Calculated properties

Ag1 Se8 Y5 [I-4, tetragonal] was studied in MS2, where its onset of strong absorption (10 per μm) equals 2.396 eV, its reflectance at 589 nm equals 33.54 %, its refractive index at 589 nm equals 3.747, its extinction coefficient at 589 nm equals 0.134, its refractive index at 193 nm equals 1.891 and its extinction coefficient at 193 nm equals 1.975.
Within HSE06+D3, antimony trifluoride [P6_3, hexagonal] (4 GPa) is found to have a volume of 14.6 Å³/atom. Experiment gives SbF3 (Ama2) at ambient pressure a volume of 16.76 Å³/atom (diffraction).
Zn2In2GaGe [P1] was studied in PET-MAD-S 1.6 (machine-learned potential) (remark: doubtful; without LO-TO splitting), where its highest zone-center phonon equals 177 cm-1.
Ti2C [P-3m1] was studied in HSE06 hybrid DFT, where its elastic constant C13 equals 45.87 GPa, its elastic constant C33 equals 292.3 GPa, its elastic constant C44 equals 31.46 GPa and its Poisson's ratio (Hill average) equals 0.290.
Within r2SCAN meta-GGA, Ag1 Au1 Zr6 [Pm-3, cubic] is found to have a formation energy of -0.20 eV/atom.
Sc3GeN [Pm-3m] (at 12 GPa) was studied in PET-OMat-S (machine-learned potential), where its volume equals 15.3 Å³/atom.
Within MS0, tungsten mononitride [Pnma, orthorhombic] is found to have a density of states within about 0.4 eV of the Fermi level of 0.385 states/eV per atom.
Within DFT-LDA, TiO [P-62m] (+1.5% biaxial strain in the (0001) plane) (remark: doubtful: the average over energy may be far from the value at the Fermi level itself, and can even change the other way) is found to have a density of states within about 0.2 eV of the Fermi level of 0.164 states/eV per atom.
beta-BaHfP2O8 was studied in MACE-MPA-0+D3(BJ) (machine-learned potential), where its volume equals 15.2 Å³/atom.
Within PET-OMat-S (machine-learned potential), Ag2 Ba2 Pd2 Sb3 [I-4m2, tetragonal] is found to have an elastic constant C44 of 20.01 GPa, a Poisson's ratio (Hill average) of 0.317, a longitudinal speed of sound in a polycrystal of 3.330 km/s, a transverse speed of sound in a polycrystal of 1.724 km/s and an elastic Debye temperature of 189.3 K.
Ag1 Li3 Lu4 Te8 [P-3m1, trigonal] was studied in SCAN (remark: doubtful: it includes the strain energy of another functional's geometry), where its formation energy equals -1.25 eV/atom.
Hg2 S6 Se1 Te1 Zn6 [Imm2, orthorhombic] (+1.6% biaxial strain in (001), no Poisson relaxation) was studied in PET-OMat-S (machine-learned potential), where its energy relative to the unstrained cell equals 4.497 meV/atom and its mean in-plane stress, positive in tension equals 1.864 GPa.
Within DFT-LDA, manganese sulfide [Cmc2_1, orthorhombic] is found to have a theoretical band gap of 0.89 eV.
Within PET-MAD-S 1.6 (machine-learned potential), Al1 Ga2 P1 Sb2 [Imm2, orthorhombic] is found to have a formation energy of -0.33 eV/atom.
C6H10Cl4N4Pt [P-1] (at 6 GPa) was studied in rVV10, where its volume equals 10.1 Å³/atom. Measurements on C6H10Cl4N4Pt (P-1) at ambient pressure find a volume of 12.77 Å³/atom (293 K, diffraction).
Within HSE06 hybrid DFT, lithium disulfide [P6_3/mmc, hexagonal] is found to have a volume of 16.3 Å³/atom.